Simulation summary

Formula	Space group	Case	Method	Mean atomic volume [A^3/atom]	lab value
2H-tin disulfide	-	under biaxial strain of -1% in the (0001) plane	PET-OMAD-S+D3(BJ) (machine-learned potential)	20.9	-
TiMoGe4	P4/mmm	-	PBEsol	15.2	-
B19 WIr	-	under biaxial strain of +1.5% in the (001) plane	PBE	15.5	unstrained WIr (Pmma): volume 14.78 Å³/atom (diffraction)
1T-palladium ditelluride	-	under 2 GPa	PBEsol	23.3	PdTe2 (P-3m1) at ambient pressure: volume 23.90 Å³/atom (113 K, diffraction)